First-principles data

Rh₃Ge₂Si (P1, #1)
functional: r2SCAN
net magnetization: 0.00 μ_B/atom

rutile SnO₂ (P4₂/mnm, #136)
functional: r2SCAN+rVV10
shear modulus of elasticity: 98 GPa
Young's modulus: 256 GPa
measured: shear modulus = 98 GPa (polycrystal, ultrasonic), Young's modulus = 263 GPa (298 K)

monoclinic GeAs (C2/m)
functional: r2SCAN+rVV10
calculated density: 5.19 g/cm^3
decomposition energy ΔEd (compound minus competing phases): -12 meV atom⁻¹
cohesion energy: 3.62 eV per atom
measured: density = 5.37 g/cm³ (SiAs type, directly measured density)

Na₂Pb₃S₄ (C2/m, #12)
functional: HSE06+D3
formation energy: -0.77 eV per atom

Sc₂Ir₃Al(100) surface (Cmmm, #65)
functional: r2SCAN
surface energy per unit area: 2.17 J/m²

ordered Mg₀.₈₇₅Zn₀.₁₂₅Ni₂O₄ (I-42m, #121)
functional: r2SCAN+U
shear modulus of elasticity: 65 GPa
Young's modulus: 173 GPa

GeSi₂As₃(20-1) surface (C2/m, #12)
functional: r2SCAN
surface energy per unit area: 0.04 J/m²

Ti4AgN2 (Cmcm)
functional: r2SCAN
calculated density: 6.08 g/cm^3
decomposition energy ΔEd (compound minus competing phases): 113 meV atom⁻¹
cohesion energy: 5.59 eV per atom
D(EF): 0.44 per eV per atom